Simulation summary

wurtzite Si0.5Ge0.5, +3.6% biaxial strain in the (0001) plane; GFN1-xTB (tight binding); E(ε) − E(0): 27.75 meV per atom; average in-plane stress (tensile positive): 4.910 GPa
β-cristobalite SiO2 (space group I-42d, No. 122), -3% biaxial strain in the (110) plane; DFT-r2SCAN; atomic volume: 14.2 A^3/atom; vs expt.: unstrained SiO2 (P3221): volume 12.56 Å³/atom (diffraction)
Ta2ZrC3 (space group I4/mmm); rSCAN; formation enthalpy: -0.86 eV per atom
BeTe (space group F-43m, No. 216); DFT-PBEsol; single-crystal elastic constant C44: 51.63 GPa; Poisson's ratio νH in the Hill approximation: 0.222; polycrystalline longitudinal sound velocity: 4.749 km/s; polycrystalline transverse sound velocity: 2.838 km/s; Debye temperature ΘD from the average sound velocity: 333.7 K
rock-salt LaSe (space group Fm-3m); r2SCAN+rVV10; atomic volume: 28.1 A^3/atom; vs expt.: volume 27.60 Å³/atom (diffraction)
ScAlAs2 (space group P-4m2, No. 115); DFT-HSE06; calculated Eg: 1.62 eV
TiWN (space group P3m1, No. 156); DFT-PBEsol; Debye temperature ΘD from the average sound velocity: 516.3 K
In3P2As (space group P3m1); GFN1-xTB (tight binding); atomic volume: 27.0 A^3/atom